First-principles data

Crystal	Space group	Case	Theory	Volume [Å³ per atom]	lab value
ordered Sn0.5Ge0.2Si0.3	No. 44	under biaxial strain of -2.4% in the (100) plane	MACE-MPA-0 (machine-learned potential)	27.3	-
NbPtZn	No. 63	-	PBEsol	15.8	-
Sr2Ni2Si5Ge	No. 38	pressure: 2 GPa	MACE-MPA-0 (machine-learned potential)	17.4	-
LuSc2InGaN5	No. 44	-	HSE06	11.6	-
Ca2ZnWO6	I4/m	-	HISS+SOC	11.6	-
PrSF	No. 129	-	HSE06	18.1	volume = 18.13 Å³/atom (diffraction)
LiLa2AuO2Se2	No. 115	under biaxial strain of +2.4% in the (001) plane	r2SCAN+D3(BJ)-ATM	19.5	-
RbLi5O6	No. 44	-	PBEsol	11.3	-